{"compound": "Rh2BiPS2", "space_group": "P21", "method": "DFT (r2SCAN)", "volume [Å³/atom]": 17.6}
{"compound": "intermetallic RuFeIr3", "space_group": "C2/m", "method": "PET-OMat-S (machine-learned potential)", "volume [Å³/atom]": 13.8}
{"compound": "Ge2Mg2S3Te", "space_group": "Cm", "method": "DFT (r2SCAN)", "volume [Å³/atom]": 21.8}
{"compound": "α-CaF2", "method": "DFT-PBEsol", "volume [Å³/atom]": 13.3, "measured": "volume = 13.59 Å³/atom (diffraction)"}
{"compound": "intermetallic CoAg2Cu3", "space_group": "P-3m1", "method": "EAM (force field)", "volume [Å³/atom]": 13.9}
{"compound": "intermetallic ZrAgInSn", "space_group": "Pmmm", "method": "hybrid DFT (HSE06)", "volume [Å³/atom]": 21.0}
{"compound": "intermetallic Co2RhPd12", "space_group": "C2/m", "method": "DFT-PBEsol", "remark": "doubtful: it relaxed to a cell whose proportions differ from the given one's by over 8%", "volume [Å³/atom]": 14.1}
{"compound": "In2HfCl2Br4", "space_group": "C2/m", "method": "hybrid DFT (HSE06)", "volume [Å³/atom]": 33.5}
{"compound": "RbNa2P", "space_group": "Pmmn", "method": "DFT-PBEsol", "volume [Å³/atom]": 29.3}
{"compound": "CuGa2AsTe2", "space_group": "I-4m2", "method": "DFT-PBEsol", "volume [Å³/atom]": 25.4}
{"compound": "magnesium tantalum oxide (Mg2Ta2O7)", "space_group": "P-1", "method": "DFT-PBEsol", "volume [Å³/atom]": 12.6}
{"compound": "zirconium silicide (Zr2Si)", "space_group": "I4/mcm", "method": "DFT-PBEsol", "volume [Å³/atom]": 18.9, "measured": "volume = 19.29 Å³/atom (diffraction)"}